WO(PO4) (Pna21): theory against experiment

Volume: calculated: r2SCAN+U 14.01 Å³/atom | lab: 13.67 Å³/atom (diffraction)